DFT results

Crystal, Space group, System, measured, Method, Cell volume per atom [Å^3/atom]
HgZn3S4, R3m, -, -, GGA-PBEsol, 20.6
BeO, P42/mnm, -0.5% uniaxial strain along [001], unstrained BeO (P42/mnm): volume = 6.97 Å³/atom (diffraction), Tersoff (force field), 7.9
SiSn, Imm2, -, -, r²SCAN, 28.6
W6RhNi, Pm-3, -, -, MS-B86bl, 15.0
MgIn2GeN4, I-42m, -, -, PET-MAD-S 1.6+D3(BJ) (machine-learned potential), 13.5
copper gallium disulfide, R-3m, -, CuGaS2 (I-42d): volume = 18.75 Å³/atom (diffraction), PET-OMAD-S (machine-learned potential), 18.9
B2 TiRu, -, -, volume = 14.42 Å³/atom (diffraction), LDA, 13.8
ZnTe, R3m, -, ZnTe (F-43m): volume = 28.22 Å³/atom (diffraction), GGA-PBEsol, 27.9